Simulation summary

- FeNi3B3 (Cc), (001) plane strained biaxially by -0.8%: SevenNet-l3i5 (machine-learned potential) energy difference ΔE with respect to the unstrained lattice 1.433 meV per atom, mean biaxial stress (tension positive) -3.377 GPa
- Ga4PAs2Sb (Cm), on the lattice of In4PAs2Sb: GGA-PBEsol mean nearest-neighbour distance 2.589 Å, ⟨dNN⟩ (Ga site, 4-fold coordination) 2.662 Å
- 24R-SiC (R3m), -1.2% uniaxial strain along [1-100]: non-SCC DFTB (tight binding) energy difference ΔE with respect to the unstrained lattice 2.165 meV per atom, uniaxial normal stress (compression negative) -5.553 GPa
- VSe (Cmcm): GGA-PBEsol V/N 16.7 Å3/atom; vs observed: VSe (P63/mmc): volume = 16.59 Å³/atom (diffraction)